r2SCAN+rVV10 gives cesium silver gold oxide (Cs4Ag3AuO4) (#42) a bulk elastic modulus of 27 GPa.

rSCAN gives aluminum indium gallium sulfide (AlInGa2S6) (#146) a directionally averaged hole effective mass (harmonic mean) of 0.642 m_0.

PBE+D3(BJ) predicts that a freestanding sheet of monoclinic InSe (1 layer thick) has a mean NN distance of 2.669 angstrom, a thickness excluding van der Waals radii of 3.426 angstrom, a unit cell dimension a of 4.042 angstrom and a b of 11.11 angstrom.

PBE gives LaSO (#64) a unit cell dimension a of 13.34 angstrom, a b of 5.958 angstrom, a c lattice constant of 5.953 angstrom, a crystallographic density D_x of 5.249 g/cm³, a mean NN distance of 2.304 angstrom and a min. internuclear distance of 2.119 angstrom. Measurements on it find a = 13.215, b = 5.943, c = 5.938 Å (diffraction, on the paper's own axes).

r2SCAN predicts that rock-salt NaH has a CBM effective mass of 0.48 m_0.

r2SCAN gives Ga6P5As (#156) a formation energy per atom of -0.50 eV/atom.

LDA gives Ga2In3P3As2 (#44) a CBM effective mass of 0.03 m_0.

PBE gives a (100)-oriented surface of MgSiO3 (#12) (film thickness 12.6 Å) a mean NN distance of 1.719 angstrom, a film thickness (nucleus to nucleus) of 12.12 angstrom and a min. internuclear distance of 1.606 angstrom.

PBE predicts that a neutral P vacancy defect (Vac_{P}) (5-fold site) in β-WP2 (supercell size: 36 atoms) has an electronic DOS in a window of about ±0.4 eV centered on the Fermi energy of 0.321 states/eV per atom.

PBEsol predicts that Cu at the Ni position (Cu_{Ni}) (site 3 of 3) in Fe-Co-Ni compound Fe2Co3Ni3 (#47) (1 in every 12 substituted) has an electronic DOS in a window of about ±0.4 eV centered on the Fermi energy of 0.878 states/eV per atom, a spin polarization near the Fermi level of -42.78 %, a total spin magnetic moment of the cell of 46.8 μB and a largest local magnetic moment (spin contribution) of 2.649 μB.

PBEsol gives Cl at the S position (Cl_{S}) in zinc-blende CdS (#216) (1 in every 16 substituted) a substitution energy of 0.42 eV.

LDA predicts that a (100)-oriented surface of titanium silicide (TiSi) (#65) (film thickness 5.4 Å) has an electronic DOS in a window of about ±0.2 eV centered on the Fermi energy of 0.978 states/eV per atom.